Task: estimate the GGA-PBEsol result for vanadium(III) chloride (R-3).
Answer: formation energy per atom -1.30 eV/atom
Experimentally, it has a formation enthalpy of -580.7 kJ/mol (298 K).

Q: What does BLYP give for cubic praseodymium dihydride?
A: The volume is 14.9 A^3/atom.
Experiment gives PrH2 (Fm-3m) a volume of 13.99 Å³/atom (diffraction).

Q: What does r2SCAN+D3 give for rhombohedral CsGeCl3 (R3m)?
A: The lattice parameter a is 7.613 Å and the unit-cell edge length c is 9.364 Å.

Q: What does revTPSS give for L12 CrPt3?
A: The magnetic moment is 0.68 μB per atom.
When CrPt3 (Pm-3m) is measured, the net moment is 0.63 μB/atom (from the magnetisation, on an annealed alloy).

Q: What does GGA-PBE give for strontium yttrium niobate (P2_1/c) (remark: of the electrons alone, at long wavelengths)?
A: The refr. index is 2.14 and the birefringence is 0.0117.

Q: What does HSE give for the Pd-Al compound Pd2Al (Pnma)?
A: The formation energy per atom is -0.97 eV/atom.

Task: estimate the BLYP result for strontium magnesium fluoride (P2_1).
Answer: volume 14.2 A^3/atom
When it is measured, the volume is 13.31 Å³/atom (298 K, diffraction).

Task: estimate the DD-RSH-CAM with spin-orbit coupling result for wurtzite gallium(III) nitride (r2SCAN-optimized structure).
Answer: calculated direct band gap 3.62 eV
Experimentally, it has a band gap of 3.4 eV (wurtzite, optical).